Within r²SCAN, interstitial Cu in Li3Zn4NbS8 (space group P-4) (remark: with one Li atom pushed out of its site, may include the filling of a band) is found to have a Cu binding energy (one added atom) of -0.32 eV. The (001) surface of LaTiN2 (space group Pmmn) was studied in r²SCAN, where its electron work function equals 2.2 eV. The (001) surface of MgZnSe4 (space group P21/c) was studied in r²SCAN, where its surface energy σ equals 0.3 J/m^2. Sr5Sn2P6 (space group Pbam) was studied in HSE, where its calculated electronic band gap equals 1.0 eV. Within r2SCAN+rVV10, NaSnN (space group P3m1) is found to have a V/N of 17 A^3/atom. Measurements on NaSnN (P63mc) find a volume of 17.44 Å³/atom (220 K, diffraction). CsPr3CTe3 (space group P63/m) was studied in r2SCAN+rVV10, where its V/N equals 35 A^3/atom. Within r²SCAN, CoCu21Ge3 (space group Cmcm) is found to have a maximum atomic magnetic moment μ_max of 1.59 Bohr magnetons, a magnetization of 0.00 T, an abs(P(EF)) of 0.00 % and a magnetic energy difference ΔE = E_other − EFM (lowest-energy other order) of -9 meV per magnetic atom. Within r²SCAN, BiMg2TaO6 (space group R3) is found to have a net spin moment of 0.0 Bohr magnetons per atom. Within r²SCAN, a (010)-oriented surface of Hf8C3N4 (space group C2/m) is found to have a surface energy σ of 1.8 J/m^2. B2O3 (space group R-3) was studied in r2SCAN+rVV10, where its net spin moment equals 0.0 Bohr magnetons per atom. Within r2SCAN+rVV10, the (10-11) surface of Si5O(PO4)6 (space group R-3) is found to have a surface energy σ of 1.4 J/m^2. Copper dissolved at low concentration in Hf2TaWC4 (space group P63/mmc) was studied in GGA-PBEsol, where its ΔH_sol(Cu) equals 2.69 eV, its solution enthalpy ΔH_sol of Cu at the solid solubility limit equals 2.69 eV, its volume change per Cu solute atom equals 9.3 Å^3 and its ΔH_sol(saturation) − ΔH_sol(elemental reference) equals 0.00 eV.